Q: What does Stillinger-Weber (force field) give for ordered CdS0.8Te0.2 in P3m1, no. 156?
A: The average volume per atom is 26 Å^3/atom.

Q: What does DFT-PBEsol give for cotunnite (lead chloride)?
A: The average volume per atom is 26 Å^3/atom.
Measurements on it find a volume of 25.91 Å³/atom (diffraction).

Q: What does hybrid DFT (HSE06) give for Al7Sn3 in C2/m?
A: The theoretical band gap is 0.0 eV.

Q: What does DFT (r2SCAN) give for chromium disilicide in Fddd, no. 70 (remark: without LO-TO splitting)?
A: The ω_max(Γ) is 512 cm⁻¹.
In the lab, CrSi2 (P6422) shows a highest zone-centre phonon of 456 cm⁻¹ (single crystal, 295 K, circularly polarised Raman).

Q: What does vdW-DF2 give for Ba2CoAgC in P4/mmm (at 1.5 GPa)?
A: The DOS near EF (about ±0.2 eV) is 0.653 states/eV per atom.

Q: What does SCAN give for ScAlSb2S6 in R3m?
A: The hole conductivity effective mass (directional harmonic mean) is 1.307 m_e.

Task: estimate the MVS result for RbCsO in F-43m, no. 216.
Answer: hole conductivity effective mass (directional harmonic mean) 2.842 m_e and median of the energy distribution of optical transitions 6.931 eV

Q: What does DFT-PBEsol give for Rb2PtI6 in Fm-3m (remark: without LO-TO splitting)?
A: The ω_max(Γ) is 184 cm⁻¹.

Task: estimate the hybrid DFT (HSE06) result for HgScAu2Si2 in P-6m2, no. 187 (+3% biaxial strain in the (0001) plane) (remark: without LO-TO splitting).
Answer: ω_max(Γ) 300 cm⁻¹

Task: estimate the DFT (r2SCAN) result for TaNbGe in Fmmm (-1% uniaxial strain along [001]).
Answer: DOS near EF (about ±0.2 eV) 0.590 states/eV per atom, strain energy 1.379 meV atom⁻¹ and stress along the uniaxial loading direction (positive for tension) -2.707 GPa

Task: estimate the r²SCANh+SOC result for ordered In0.8Ga0.2P0.6Sb0.4 in R3m, no. 160.
Answer: average volume per atom 28 Å^3/atom

Task: estimate the LDA (VWN) result for Hf2Ti2Ru in R-3m.
Answer: theoretical band gap 0.0 eV

Q: What does DFT-PBEsol give for Mg2STe in R3m (+4.5% biaxial strain in the (0001) plane)?
A: The average volume per atom is 29 Å^3/atom.

Q: What does DFT-PBEsol give for Sr3S2Se in P-3m1, no. 164?
A: The second-order elastic constant C13 is 34.11 GPa, the second-order elastic constant C33 is 83.03 GPa, the second-order elastic constant C44 is 41.39 GPa, the ν_VRH is 0.234, the aggregate compressional wave velocity VP is 4.805 km/s and the transverse acoustic velocity vT in polycrystalline form is 2.833 km/s.

Q: What does PET-OMat-S (machine-learned potential) give for ordered Ca0.2Sr0.8Se0.6S0.4 in Cm, no. 8?
A: The VRH shear modulus G is 29.56 GPa, the Young's modulus (Voigt–Reuss–Hill average) is 72.63 GPa, the ν_VRH is 0.229, the aggregate compressional wave velocity VP is 4.608 km/s, the transverse acoustic velocity vT in polycrystalline form is 2.734 km/s and the ΘD (elastic) is 293.3 K.

Q: What does r²SCAN+D3(BJ)-ATM give for Be3CdZn2Se6 in P3m1, no. 156?
A: The electron band mass is 0.22 m_e.

Task: estimate the PET-MAD-S 1.6 (machine-learned potential) result for Ti2Ru3P2 in R3m.
Answer: VRH shear modulus G 82.09 GPa, Young's modulus (Voigt–Reuss–Hill average) 216.0 GPa, second-order elastic constant C11 322.4 GPa, second-order elastic constant C12 145.1 GPa, second-order elastic constant C13 138.1 GPa and second-order elastic constant C33 275.5 GPa

Task: estimate the DFT (LDA) result for ordered CsSn0.5Ge0.5FBr2 in Pm, no. 6.
Answer: hole conductivity effective mass (directional harmonic mean) 0.840 m_e

Q: What does DFT (r2SCAN) give for Nb3W2Mo in P2/m, no. 10?
A: The DOS near EF (about ±0.2 eV) is 0.617 states/eV per atom.

Q: What does DFT (LDA) give for Ca2Bi2AlBO8 in Cm, no. 8 (remark: doubtful: it includes the strain energy of another functional's geometry)?
A: The E_f is -2.5 eV atom⁻¹.

Q: What does DFT (r2SCAN) give for WPd3 in I4/mmm (+2% uniaxial strain along [110])?
A: The frequency of the lowest Γ-point optical mode (negative values denote imaginary frequencies) is 106.8 cm⁻¹.

Task: estimate the DFT-PBEsol result for argutite (germanium dioxide) (-2% uniaxial strain along [110]) (remark: without LO-TO splitting).
Answer: ω_max(Γ) 842 cm⁻¹
Measurements on unstrained GeO2 (rutile-type, P42/mnm) find a highest zone-centre phonon of 873 cm⁻¹ (300 K, micro-Raman spectroscopy).

Q: What does HISS give for ordered Mg0.5Zn1.5OS in Pmm2, no. 25?
A: The average volume per atom is 13 Å^3/atom.

Task: estimate the DFT-PBEsol result for Sc2O2S in P-3m1.
Answer: second-order elastic constant C13 97.48 GPa, second-order elastic constant C33 246.4 GPa, second-order elastic constant C44 95.90 GPa, ν_VRH 0.276, aggregate compressional wave velocity VP 8.098 km/s and transverse acoustic velocity vT in polycrystalline form 4.508 km/s

Q: What does DFT (r2SCAN) give for AgCaAsS4 in I-4?
A: The frequency of the lowest Γ-point optical mode (negative values denote imaginary frequencies) is 46.78 cm⁻¹, the ⟨ε∞⟩ is 5.301, the n∞ (orientational average) is 2.302 and the linear birefringence (e-ray index minus o-ray index) is -0.215.

Q: What does DFT (r2SCAN) give for TaRu3 in P6_3/mmc, no. 194?
A: The average volume per atom is 15 Å^3/atom.

Task: estimate the DFT-PBEsol result for zinc-blende AlAs in F-43m (-0.5% biaxial strain in the (111) plane).
Answer: average volume per atom 23 Å^3/atom
Measurements on unstrained AlAs (F-43m) find a volume of 22.67 Å³/atom (diffraction).

Task: estimate the PET-OMAD-S+D3(BJ) (machine-learned potential) result for W2SnS3Se3 in Cm, no. 8.
Answer: frequency of the lowest Γ-point optical mode (negative values denote imaginary frequencies) 67.90 cm⁻¹

Q: What does HISS give for Rb2HfBr4I2 in C2/m, no. 12 (-2.4% uniaxial strain along [010])?
A: The theoretical minimum direct band gap is 4.356 eV.

Task: estimate the DFT-PBEsol result for thortveitite-type Sc2Ge2O7 in C2/m (+3% biaxial strain in the (100) plane, other dimensions held).
Answer: theoretical minimum direct band gap 3.956 eV

Q: What does DFT (r2SCAN) give for NiZn2Si in I4/mmm, no. 139?
A: The average volume per atom is 13 Å^3/atom.

Q: What does vdW-DF give for ZnIn2SiO6 in R-3, no. 148 (remark: doubtful: it includes the strain energy of another functional's geometry)?
A: The E_f is -1.8 eV atom⁻¹.